First-principles data

Q: What does PBEsol give for tetragonal Ir2Ni4Ga2C [P4/mmm, tetragonal]?
A: The volume is 11.7 Å³/atom.

Q: What does CHGNet 0.3.0 (machine-learned potential) give for rhombohedral Mg2In3MnS8 [R-3m, rhombohedral]?
A: The volume is 22.1 Å³/atom.

Task: estimate the rev-vdW-DF2 result for monoclinic YAlCl6 [C2, monoclinic] (under biaxial strain of -2% in the (001) plane).
Answer: volume 24.9 Å³/atom

Task: estimate the r2SCAN result for hexagonal Hf6CuTeSe [P-6, hexagonal].
Answer: volume 19.8 Å³/atom

Experimentally, SiC (P3m1) has a volume of 10.34 Å³/atom (diffraction).
Q: What does MEAM (force field) give for 15R-SiC [R3m]?
A: The volume is 10.4 Å³/atom.

Task: estimate the HSE06 result for tetragonal CsTl2NbS4 [I-42m, tetragonal].
Answer: volume 32.4 Å³/atom

Task: estimate the EAM (force field) result for Ta2MoAl8Ni [P3m1].
Answer: volume 16.4 Å³/atom

Q: What does r2SCAN give for tetragonal Ta8Cd [I4/mmm, tetragonal]?
A: The volume is 18.3 Å³/atom.